When Mn3B4 (Immm) is measured, the ordered moment is 0.44 μB (powder, for Mn, Mn at 4(g) site, neutron diffraction). According to r²SCAN, Mn3B4 [Immm] has a maximum local magnetic moment of 2.45 μB, a volume magnetization μ0M of 1.44 T, an absolute spin polarisation at the Fermi level of 14 % and a lowest energy among non-FM spin configurations, referenced to FM of 34 meV per magnetic atom.
In the lab, MnGeO3 (R-3) shows an ordered moment of 4.6 μB (for Mn, at 4.2 K, by neutron diffraction, on a powder). At the r2SCAN+U level, manganese metagermanate ilmenite shows a maximum local magnetic moment of 4.16 μB, a volume magnetization μ0M of 0.00 T and a lowest energy among non-FM spin configurations, referenced to FM of -41 meV per magnetic atom.
At the r²SCAN level, triclinic FeHg3O6 [P-1, no. 2] shows a maximum local magnetic moment of 1.26 μB, a volume magnetization μ0M of 0.00 T and a lowest energy among non-FM spin configurations, referenced to FM of -10 meV per magnetic atom.
At the r²SCAN level, LaMn2NTe2 [Imm2] shows a maximum local magnetic moment of 3.54 μB, a volume magnetization μ0M of 0.00 T and a lowest energy among non-FM spin configurations, referenced to FM of -209 meV per magnetic atom.
According to r2SCAN+U, hexagonal AlBFeO12P3 [P6_3, no. 173] has a maximum local magnetic moment of 3.99 μB, a volume magnetization μ0M of 0.00 T and a lowest energy among non-FM spin configurations, referenced to FM of -8 meV per magnetic atom.
According to r²SCAN, tetragonal C2NiU [P4/nmm, no. 129] has a maximum local magnetic moment of 1.01 μB, a volume magnetization μ0M of 0.47 T, an absolute spin polarisation at the Fermi level of 38 % and a lowest energy among non-FM spin configurations, referenced to FM of 19 meV per magnetic atom.
At the r²SCAN level, orthorhombic B3FeV [Cmcm, no. 63] shows a maximum local magnetic moment of 1.55 μB, a volume magnetization μ0M of 0.00 T, an absolute spin polarisation at the Fermi level of 0.00 % and a lowest energy among non-FM spin configurations, referenced to FM of -21 meV per magnetic atom.
At the r²SCAN level, tetragonal Na4NbO4 [I4/mmm, no. 139] shows a maximum local magnetic moment of 0.40 μB and a volume magnetization μ0M of 0.00 T.
According to r²SCAN, CaY4Ga3 [I4/mcm] has a maximum local magnetic moment of 0.06 μB, a volume magnetization μ0M of 0.04 T, an absolute spin polarisation at the Fermi level of 15 % and a lowest energy among non-FM spin configurations, referenced to FM of 6 meV per magnetic atom.
According to r²SCAN, rhombohedral Br3Mo3S [R-3, no. 148] has a maximum local magnetic moment of 0.39 μB, a volume magnetization μ0M of 0.00 T and a lowest energy among non-FM spin configurations, referenced to FM of -8 meV per magnetic atom.
According to r²SCAN, monoclinic B12Cr2MoNd3 [C2/m, no. 12] (remark: 4f moments left out) has a maximum local magnetic moment of 1.86 μB, a volume magnetization μ0M of 0.00 T, an absolute spin polarisation at the Fermi level of 0.00 % and a lowest energy among non-FM spin configurations, referenced to FM of -222 meV per magnetic atom.
According to r2SCAN+U, trigonal Mn2O6Pt [P-31m, no. 162] has a maximum local magnetic moment of 2.50 μB, a volume magnetization μ0M of 0.00 T and a lowest energy among non-FM spin configurations, referenced to FM of -19 meV per magnetic atom.
According to r2SCAN+U, orthorhombic nickel niobate [Pbcn, no. 60] has a maximum local magnetic moment of 1.70 μB, a volume magnetization μ0M of 0.00 T and a lowest energy among non-FM spin configurations, referenced to FM of -5 meV per magnetic atom.
At the r²SCAN level, cubic As2Mg4O [Fd-3m, no. 227] (remark: the magnetic order is undecided) shows a maximum local magnetic moment of 0.12 μB, a volume magnetization μ0M of 0.04 T, an absolute spin polarisation at the Fermi level of 42 % and a lowest energy among non-FM spin configurations, referenced to FM of 1 meV per magnetic atom.
In the lab, CaCu2O3 (Pmmn) shows an ordered moment of 0.2 μB (for Cu). According to r2SCAN+U, orthorhombic CaCu2O3 [Pmma, no. 51] has a maximum local magnetic moment of 0.63 μB, a volume magnetization μ0M of 0.00 T and a lowest energy among non-FM spin configurations, referenced to FM of -138.5 meV per magnetic atom.
According to r2SCAN+U, orthorhombic Cs2NiO3 [Cmcm, no. 63] has a maximum local magnetic moment of 1.14 μB, a volume magnetization μ0M of 0.00 T and a lowest energy among non-FM spin configurations, referenced to FM of -13 meV per magnetic atom.
According to r2SCAN+U, monoclinic FeLa2MoO6 [P2_1/c, no. 14] has a maximum local magnetic moment of 3.96 μB, a volume magnetization μ0M of 0.18 T and a lowest energy among non-FM spin configurations, referenced to FM of -116 meV per magnetic atom.
At the r2SCAN+U+rVV10 level, trigonal Cl6Co3O8Pt4 [P-3, no. 147] (remark: the magnetic order is undecided) shows a maximum local magnetic moment of 2.68 μB, a volume magnetization μ0M of 0.30 T and a lowest energy among non-FM spin configurations, referenced to FM of 0.0 meV per magnetic atom.
At the r²SCAN level, orthorhombic BaFeNbO6Pb [Pmn2_1, no. 31] shows a maximum local magnetic moment of 3.85 μB, a volume magnetization μ0M of 0.00 T and a lowest energy among non-FM spin configurations, referenced to FM of -24 meV per magnetic atom.
At the r2SCAN+U level, triclinic GeO6V2 [P-1, no. 2] (remark: the magnetic order is undecided) shows a maximum local magnetic moment of 0.81 μB, a volume magnetization μ0M of 0.25 T and a lowest energy among non-FM spin configurations, referenced to FM of 0.0 meV per magnetic atom.
According to r²SCAN, monoclinic S5V3 [C2/m, no. 12] (remark: the magnetic order is undecided) has a maximum local magnetic moment of 1.55 μB, a volume magnetization μ0M of 0.01 T and an absolute spin polarisation at the Fermi level of 12 %.
At the r²SCAN level, orthorhombic In5Li5Ni3O15Zn2 [Cmcm, no. 63] shows a maximum local magnetic moment of 1.59 μB, a volume magnetization μ0M of 0.00 T and a lowest energy among non-FM spin configurations, referenced to FM of -123 meV per magnetic atom.
According to r²SCAN, cubic CoV [Pm-3m, no. 221] has a maximum local magnetic moment of 1.56 μB, a volume magnetization μ0M of 0.95 T, an absolute spin polarisation at the Fermi level of 64 % and a lowest energy among non-FM spin configurations, referenced to FM of 78 meV per magnetic atom.
According to r²SCAN, trigonal AlCo2Fe2Ni [P-3m1, no. 164] has a maximum local magnetic moment of 3.09 μB, a volume magnetization μ0M of 1.67 T, an absolute spin polarisation at the Fermi level of 65 % and a lowest energy among non-FM spin configurations, referenced to FM of 106 meV per magnetic atom.
When CoFe2 (phase not stated) is measured, the saturation magnetisation is 2.43 T (298 K, saturation induction, approximate composition). At the r²SCAN level, tetragonal CoFe2 [I4/mmm, no. 139] shows a maximum local magnetic moment of 2.94 μB, a volume magnetization μ0M of 2.52 T, an absolute spin polarisation at the Fermi level of 13 % and a lowest energy among non-FM spin configurations, referenced to FM of 279 meV per magnetic atom.
According to r²SCAN, CuV3O8 [P-1] has a maximum local magnetic moment of 0.69 μB, a volume magnetization μ0M of 0.00 T and a lowest energy among non-FM spin configurations, referenced to FM of -34 meV per magnetic atom.
At the r²SCAN level, orthorhombic Mn2Ni5Sb5Ti3 [Imm2, no. 44] shows a maximum local magnetic moment of 4.10 μB, a volume magnetization μ0M of 0.44 T, an absolute spin polarisation at the Fermi level of 1 % and a lowest energy among non-FM spin configurations, referenced to FM of 5 meV per magnetic atom.
At the r²SCAN level, tetragonal FeGa [P4/mmm, no. 123] shows a maximum local magnetic moment of 2.61 μB, a volume magnetization μ0M of 0.00 T, an absolute spin polarisation at the Fermi level of 0.00 % and a lowest energy among non-FM spin configurations, referenced to FM of -134 meV per magnetic atom.
As measured, Fe2O3 (Ia-3) has an ordered moment of 4.02 μB (for Fe, 10 K, neutron powder diffraction). As measured, Fe2O3 (maghemite (gamma)) has a saturation magnetisation of 0.478 T. At the r2SCAN+U level, beta-ferric oxide shows a maximum local magnetic moment of 3.97 μB, a volume magnetization μ0M of 0.00 T and a lowest energy among non-FM spin configurations, referenced to FM of -126 meV per magnetic atom.
According to r2SCAN+U, Mn2SnO6 [P-31m] has a maximum local magnetic moment of 2.57 μB, a volume magnetization μ0M of 0.77 T and a lowest energy among non-FM spin configurations, referenced to FM of 2 meV per magnetic atom.
According to r2SCAN+rVV10, trigonal CuMg2Se6 [P-3, no. 147] (remark: the magnetic order is undecided) has a maximum local magnetic moment of 0.21 μB, a volume magnetization μ0M of 0.03 T, an absolute spin polarisation at the Fermi level of 5 % and a lowest energy among non-FM spin configurations, referenced to FM of 0.0 meV per magnetic atom.
According to r²SCAN, triclinic Gd5O14TaTi2 [P1, no. 1] (remark: the magnetic order is undecided) has a maximum local magnetic moment of 6.85 μB, a volume magnetization μ0M of 0.00 T and a lowest energy among non-FM spin configurations, referenced to FM of -3 meV per magnetic atom.